Simulation summary

According to r2SCAN, chalcopyrite AgAlS₂ (ε_biax = -1.2% in the (110) plane) (remark: without LO-TO splitting) has a highest Γ-point phonon frequency of 453 1/cm.

According to PBEsol, AgCaSbO₄ [I4̄, tetragonal] (remark: without LO-TO splitting) has a highest Γ-point phonon frequency of 708 1/cm.

At the HSE06 level, Zr₂PdSi₂ [Immm, orthorhombic] (remark: without LO-TO splitting) shows a highest Γ-point phonon frequency of 439 1/cm.

According to HSE06, Fe₃PtNi₂ [Cmmm, orthorhombic] (remark: without LO-TO splitting) has a highest Γ-point phonon frequency of 261 1/cm.

At the PBEsol level, Pt2AuZn3 [P4/mmm] (at 3 GPa) (remark: without LO-TO splitting) shows a highest Γ-point phonon frequency of 221 1/cm.

According to PET-OMAD-S (machine-learned potential), SrLaKSSe₂ [Cmcm, orthorhombic] (remark: without LO-TO splitting) has a highest Γ-point phonon frequency of 215 1/cm.

At the MACE-MPA-0 (machine-learned potential) level, CsLaSe₂O₈ [P3̄m1, trigonal] (remark: without LO-TO splitting) shows a highest Γ-point phonon frequency of 884 1/cm.

According to PBEsol, MgAg₂SnSe₃Te [Cm, monoclinic] (remark: without LO-TO splitting) has a highest Γ-point phonon frequency of 270 1/cm.

According to PBEsol, WMoGeSi₃ [P4/mmm, tetragonal] (remark: without LO-TO splitting) has a highest Γ-point phonon frequency of 436 1/cm.

At the PET-OMat-S (machine-learned potential) level, LiCdPTe₄ [I4̄, tetragonal] (uniaxially strained by -0.8% along [110]) (remark: without LO-TO splitting) shows a highest Γ-point phonon frequency of 340 1/cm.

At the PBEsol level, Ag5SnSb [P4/mmm] (remark: without LO-TO splitting) shows a highest Γ-point phonon frequency of 159 1/cm.

At the PBEsol level, RbCuS [I4/mmm, tetragonal] (remark: without LO-TO splitting) shows a highest Γ-point phonon frequency of 423 1/cm.

According to r2SCAN, Ge3SiO8 [Pmmm] (remark: without LO-TO splitting) has a highest Γ-point phonon frequency of 894 1/cm.

At the PET-OMAD-S (machine-learned potential) level, In3GaBi4 [P-4m2] (remark: without LO-TO splitting) shows a highest Γ-point phonon frequency of 165 1/cm.

According to PBEsol, La2SbAs [R-3m] (remark: without LO-TO splitting) has a highest Γ-point phonon frequency of 149 1/cm.

According to CHGNet 0.3.0 (machine-learned potential), YNbO₄ [P2/c, monoclinic] (uniaxially strained by -1.2% along [100]) (remark: without LO-TO splitting) has a highest Γ-point phonon frequency of 735 1/cm. In the lab, unstrained YNbO4 (M fergusonite (monoclinic), C2/c) shows a highest zone-centre phonon of 832 cm⁻¹ (Raman-active modes only, Raman spectroscopy).

According to PET-OMat-S (machine-learned potential), CrPt₂ [Immm, orthorhombic] (remark: not the ground state; without LO-TO splitting) has a highest Γ-point phonon frequency of 206 1/cm.

At the PBEsol level, BaRuIrGe₂ [I4̄m2, tetragonal] (remark: without LO-TO splitting) shows a highest Γ-point phonon frequency of 272 1/cm.

According to r2SCAN, TiNbAu [P4/nmm, tetragonal] (uniaxially strained by +1.6% along [100]) (remark: without LO-TO splitting) has a highest Γ-point phonon frequency of 244 1/cm.

At the r2SCAN level, ZrTa₂Rh₉ [P3̄m1, trigonal] (uniaxial strain ∥ [112̄0]: +2%, transverse dimensions constant) (remark: without LO-TO splitting) shows a highest Γ-point phonon frequency of 242 1/cm.

According to HSE06, Mg₂Si [Fm3̄m, cubic] ((110) in-plane biaxial strain of +3%, no out-of-plane cell relaxation) (remark: without LO-TO splitting) has a highest Γ-point phonon frequency of 268 1/cm. In the lab, unstrained Mg2Si (Fm-3m) shows a highest zone-centre phonon of 267 cm⁻¹ (at 300 K).

At the MACE-MPA-0 (machine-learned potential) level, ScMg₃AlO₆ [R3m, rhombohedral] (remark: without LO-TO splitting) shows a highest Γ-point phonon frequency of 680 1/cm.

According to HISS, MgScPtAu [F4̄3m, cubic] (with the lattice vectors of MgScPtCu) (remark: without LO-TO splitting) has a highest Γ-point phonon frequency of 301 1/cm.

At the r2SCAN level, Pb₂SeTe [R3̄m, rhombohedral] (ε_biax = -1.5% in the (0001) plane) (remark: without LO-TO splitting) shows a highest Γ-point phonon frequency of 144 1/cm.

At the r2SCAN level, brownmillerite Sr₂In₂O₅ [Ima2, orthorhombic] (uniaxially strained by +0.8% along [100]) (remark: without LO-TO splitting) shows a highest Γ-point phonon frequency of 694 1/cm.

At the PET-MAD-S 1.6 (machine-learned potential) level, CuAlBr₄ [I4̄, tetragonal] (remark: without LO-TO splitting) shows a highest Γ-point phonon frequency of 381 1/cm.

At the PBEsol level, L10 NiFe [P4/mmm] (+1.5% biaxial strain in the (110) plane, other dimensions held) (remark: without LO-TO splitting) shows a highest Γ-point phonon frequency of 282 1/cm.

According to PBEsol, MgCd4Te5 [R3m] (+0.75% uniaxial strain along [1-100]) (remark: without LO-TO splitting) has a highest Γ-point phonon frequency of 260 1/cm.

At the PBEsol level, ZnInGaS₄ [I4̄, tetragonal] (with the lattice vectors of ZnInGaSe₄) (remark: without LO-TO splitting) shows a highest Γ-point phonon frequency of 313 1/cm.

According to HSE06, A15 V₃Ir [Pm3̄n, cubic] (ε_biax = +2.4% in the (111) plane) (remark: without LO-TO splitting) has a highest Γ-point phonon frequency of 310 1/cm.

According to PBEsol, chalcopyrite ZnSnP₂ [I4̄2d, tetragonal] (uniaxially strained by -0.8% along [001]) (remark: without LO-TO splitting) has a highest Γ-point phonon frequency of 351 1/cm.

At the r2SCAN level, CaIr₂SiGe [I4mm, tetragonal] (ε_biax = +1% in the (100) plane) (remark: without LO-TO splitting) shows a highest Γ-point phonon frequency of 395 1/cm.